## ZnMgGe2O6 [R3, rhombohedral], in the unit cell of MgZnSn2O6
GGA-PBEsol results
C33: 8.78 GPa
C44: 27.14 GPa
Voigt-Reuss-Hill Poisson ratio ν_VRH: 0.074
vL (polycrystal): 3.762 km s⁻¹
aggregate shear-wave velocity VS: 2.552 km s⁻¹
elastic Debye temperature θD: 368.4 K

## BiSbS3, sheet
GGA-PBE results
remark: doubtful
EA: 5.3 eV

## NaO3Br [P213, cubic], in the unit cell of NaO3Cl
PBE0@PBE results
calculated lowest direct bandgap: 6.861 eV

## α-CsSb [P212121, orthorhombic]
LDA results
atomic volume: 44 Å³ per atom
measured: volume = 46.16 Å³/atom (diffraction)

## MoWS4 [P-6m2, hexagonal]
r2SCAN+rVV10 results
calculated band gap: 1.0 eV
measured: MoWS4 (alloy, P63/mmc): band gap = 1.4 eV (photoluminescence at ambient conditions)

## SnPSe3 [C2/m, monoclinic]
WC results
direction-averaged hole mass mh (harmonic mean): 0.401 m_e

## Sn2Li2C3 [R3m, rhombohedral], +1.6% (0001) biaxial strain, out-of-plane dimension fixed
GGA-PBE results
calculated band gap: 0.0 eV

## Sc2O2Se [I4/mmm]
GGA-PBE results
calculated band gap: 1.2 eV

## wurtzite BN, -3% equibiaxial strain in (10-10)
GGA-PBE results
lowest Γ-point phonon frequency excluding acoustic modes (imaginary reported as negative): 473.5 cm-1

## Sn2C [I41/amd, tetragonal]
PBE+D3(BJ) results
enthalpy of formation: 1.1 eV/atom

## PtSnTe4 [P2/m, monoclinic], uniaxial strain ∥ [010]: -2.4%
GGA-PBE results
atomic volume: 29 Å³ per atom

## 8H-ZnS, +2% (0001) biaxial strain, out-of-plane dimension fixed
GGA-PBEsol results
electron effective mass m*: 0.16 m_e
measured: unstrained ZnS (hexagonal (C6v)): electron mass = 0.28 m_e (single crystal)

## MoW4 [C2/m, monoclinic], +2.4% equibiaxial strain in (100)
GGA-PBEsol results
atomic volume: 16 Å³ per atom

## NaZnAs [P4/nmm], +2.25% biaxial strain in the (001) plane, other dimensions held
HSE06@PBE results
calculated lowest direct bandgap: 1.118 eV

## wurtzite AlSb
PET-MAD-S 1.6+D3(BJ) (machine-learned potential) results
C44: 21.83 GPa
Voigt-Reuss-Hill Poisson ratio ν_VRH: 0.283
Vickers hardness (empirical model): 4.065 GPa
vL (polycrystal): 4.577 km s⁻¹
aggregate shear-wave velocity VS: 2.518 km s⁻¹
elastic Debye temperature θD: 271.7 K
measured: AlSb (F-43m): Poisson's ratio = 0.268 (isotropic average of measured elastic constants), Knoop hardness = 4 GPa, longitudinal speed of sound = 4.85 km/s (298 K), transverse speed of sound = 2.84 km/s, Debye temperature = 292 K

## ZrS2 [P-3m1]
PBE+D3(BJ) results
ρ: 3.948 g/cc
mean NN distance: 2.557 Å
lattice parameter a: 3.633 Å
unit cell dimension c: 5.716 Å
Zr-site bond length averaged over the 6 nearest neighbours: 2.557 Å
measured: density = 3.82 g/cm³ (hexagonal, 298 K), a = 3.663, c = 5.827 Å (1T trigonal, powder X-ray diffraction refinement)